VPtSe4 in P-3m1, no. 164 was studied in PBE+D3(BJ), where its cell volume per atom equals 20.0 A^3/atom. dimolybdenum nitride (Mo2N) in I41/amd, no. 141 (+2.4% (001) biaxial strain) was studied in PET-OMAD-S (machine-learned potential), where its cell volume per atom equals 12.1 A^3/atom. Experiment gives unstrained Mo2N (I41/amd) a volume of 11.76 Å³/atom (diffraction). Within LDA, Ga2AlN3 in P3m1 is found to have a cell volume per atom of 11.1 A^3/atom. Sr2ZrNbO6 in Pmm2 was studied in PBEsol, where its cell volume per atom equals 13.5 A^3/atom. Within r2SCAN+rVV10, SnSi2O6 in C2, no. 5 is found to have a cell volume per atom of 13.6 A^3/atom. Within PET-MAD-S 1.6 (machine-learned potential), B3As2Sb in Imm2, no. 44 (ordered, space group Imm2) is found to have a cell volume per atom of 15.1 A^3/atom. Within PBE+D3, HgZn3S4 in Pm (at 1.5 GPa) is found to have a cell volume per atom of 20.8 A^3/atom. KYIn2Sb2 in Pmm2, no. 25 (3 GPa) was studied in PET-MAD-S 1.6 (machine-learned potential) (remark: doubtful: it relaxed to a cell whose proportions differ from the given one's by over 8%), where its cell volume per atom equals 27.3 A^3/atom.